| compound | symmetry | case | method | remark | result | expt. |
|---|---|---|---|---|---|---|
| TiVS4 | P-3m1 | - | LAK | - | net moment 0.16 μB per atom | - |
| Au4NF | P-43m | at 10 GPa | PBEsol | doubtful | lattice constant a 4.673 Å; mean distance to the nearest neighbour 1.971 Å; shortest distance from Au to its first shell of neighbours 1.945 Å | - |
| hexagonal GaS | - | - | LDA | - | volume 20.8 Å³ per atom | volume = 21.57 Å³/atom (diffraction) |
| ordered Hf0.5Zr0.5S2 | P2/m, no. 10 | biaxial ε_∥ = +2%, (100) plane | SevenNet-0+D3(BJ) (machine-learned potential) | - | energy relative to the unstrained cell 8.273 meV/atom; mean in-plane stress, positive in tension 3.010 GPa | - |
| CuGaO8W2 | P2, no. 3 | (001) biaxial strain, ε_∥ = +3%, ε_⊥ = 0 | PBEsol | doubtful | energy relative to the unstrained cell 19.73 meV/atom | - |
| CuAu-ordered GaP0.5As0.5 | - | - | revPBE | - | volume 23.0 Å³ per atom | - |
| As2Ge2STe4 | R3m, no. 160 | - | rev-vdW-DF2 | - | calculated smallest direct gap 0.490 eV | - |
| Cr6N2PdRu | P4/mmm, no. 123 | - | SevenNet-l3i5 (machine-learned potential) | - | volume 11.4 Å³ per atom | - |